crystal; symmetry; system; functional; remark; formation energy per atom [eV atom⁻¹]; observed
monoclinic Ti3Zr4HfSi8; Pm; -; PBE; -; -0.84; -
WSTe; P1; -; PBE+D3(BJ); -; -0.48; -
HfTeS2; -; freestanding sheet; PBEsol; doubtful: it includes the strain energy of another functional's geometry; -1.09; -
monoclinic CuCoFe2; P2/m; -; PET-OMat-S (machine-learned potential); -; 0.11; -
rhombohedral Bi2ZrSr; R-3m; -; rev-vdW-DF2; doubtful: it includes the strain energy of another functional's geometry; -0.62; -
orthorhombic Ge2ZrTiO6; Amm2; -; PBE; -; -2.24; -
AsTaO4; Pnna; -; PBE; -; -2.11; -
rhombohedral ordered Si0.5Ge0.5; R-3m; -; PBEsol; -; 0.02; -
trigonal Al3B5N8; P3m1; -; r2SCAN+D3(BJ)-ATM; -; -0.63; -
monoclinic AlGa2InP4; Cm; -; revPBE; doubtful: it includes the strain energy of another functional's geometry; -0.40; -
Li5TaSe5; C2/m; -; MACE-MPA-0 (machine-learned potential); -; -1.01; -
monoclinic Nb5TaN6; Cm; -; SCAN; doubtful: it includes the strain energy of another functional's geometry; -1.31; -
orthorhombic VSi; Cmmm; -; PBE; -; -0.32; -
hexagonal ZrBe5; P6/mmm; -; vdW-DF-cx; -; -0.26; -
cubic LiBr; F-43m; -; RPBE; -; -1.59; LiBr (Fm-3m): formation enthalpy = -351 kJ/mol (298 K, thermochemical table)
monoclinic GeSSe; Pc; -; PBEsol; -; -0.28; -